{"compound": "Ag2B2SeTe3", "space_group": "#5", "method": "DFT (PBEsol)", "lowest ω_opt(Γ) (< 0 if imaginary) [cm⁻¹]": 32.34}
{"compound": "Ba2LaTaO6", "space_group": "#225", "method": "HSE06 hybrid DFT", "lowest ω_opt(Γ) (< 0 if imaginary) [cm⁻¹]": -142.1}
{"compound": "LaLuCo2Si2", "space_group": "#74", "method": "rev-vdW-DF2", "remark": "doubtful: it includes the strain energy of another functional's geometry", "E_form [eV per atom]": -0.69}
{"compound": "rhombohedral tungsten disulfide", "system": "+1.2% strain applied along the [11-20] axis", "method": "HSE06+D3(BJ)", "theoretical bandgap [eV]": 1.55, "measured": "unstrained WS2 (3R, R3m): optical gap = 2.07 eV"}
{"compound": "LaTi2CoPd", "space_group": "#107", "method": "DFT (PBEsol)", "bulk modulus B [GPa]": 113}
{"compound": "Zn2LaInSi", "space_group": "#107", "method": "optB88-vdW", "volume [Å3/atom]": 21.2}
{"compound": "FeC2N2S2", "space_group": "#2", "method": "HSE06 hybrid DFT", "theoretical bandgap [eV]": 2.77, "measured": "FeC2N2S2 (C2/m): band gap = 3.2 eV (powder, diffuse reflectance)"}
{"compound": "PdNi5", "space_group": "#65", "method": "EAM (force field)", "Voigt–Reuss–Hill shear modulus [GPa]": 69.70, "Young's modulus (Voigt–Reuss–Hill average) [GPa]": 183.7, "Poisson's ratio from the Hill-averaged bulk and shear moduli": 0.318, "longitudinal sound velocity vl (polycrystalline) [km s⁻¹]": 5.238, "polycrystalline shear wave velocity [km s⁻¹]": 2.706, "Debye temperature (elastic) [K]": 398.2}